Q: What does DD-r2SCANH give for Zn₃CdSeTe₃ (Amm2, orthorhombic)?
A: The theoretical energy band gap is 2.04 eV.

Q: What does HSE06 give for RbLi2BN2 (I4/mmm) (on the lattice of KLi2BN2)?
A: The theoretical energy band gap is 4.72 eV.

Task: estimate the HSEsol result for ZnPdCuSn (I-4m2).
Answer: theoretical energy band gap 0.00 eV

Q: What does PBEsol give for GaAl2As3 (I-4m2) (at 1 GPa)?
A: The theoretical energy band gap is 1.27 eV.

Q: What does PBEsol give for Pb₄SnSe₂Te₃ (R3m, rhombohedral)?
A: The theoretical energy band gap is 0.23 eV.

Task: estimate the rSCAN result for GaS (R-3m) (+1.5% shear strain between [11-20] and [0001]).
Answer: theoretical energy band gap 2.11 eV
In the lab, GaS (3-layer polytype, R-3m) shows a band gap of 2.55 eV (film, room-temperature photoluminescence).

Q: What does revPBE0 give for AlGaScN₃ (Imm2, orthorhombic)?
A: The theoretical energy band gap is 3.70 eV.

Task: estimate the HSE06 result for AgPtY₂ (P4/mmm, tetragonal).
Answer: theoretical energy band gap 0.00 eV

Q: What does HSE06 give for V₂ScYO₈ (I4̄, tetragonal)?
A: The theoretical energy band gap is 4.06 eV.

Q: What does HSE06 give for AuTi₄AsN₂ (P6̄m2, hexagonal)?
A: The theoretical energy band gap is 0.00 eV.

Task: estimate the LDA result for RbIrSe2 (R3m) (on the lattice of KIrSe2).
Answer: theoretical energy band gap 0.84 eV

Q: What does optB88-vdW give for Pb2Cd2S3Te (Pm) (+4.5% uniaxial strain along [010])?
A: The theoretical energy band gap is 0.86 eV.

Task: estimate the MS-PBEl result for Ga₂In₃P₃Sb₂ (R3m, rhombohedral) (+2% uniaxial strain along [1-100]).
Answer: theoretical energy band gap 0.00 eV

Q: What does HSE06 give for PtCaTe (I4₁md, tetragonal)?
A: The theoretical energy band gap is 0.00 eV.

Q: What does PBEsol give for ThRb₂Cl₄IBr (Cm, monoclinic) (on the lattice of Cs2ThCl4IBr)?
A: The theoretical energy band gap is 3.99 eV.

Q: What does HSE06 give for InTe-I?
A: The theoretical energy band gap is 0.34 eV.
In the lab, InTe (I4/mcm) shows a band gap of 0.4 eV (tetragonal TlSe-type, 77 K, scanning tunnelling spectroscopy).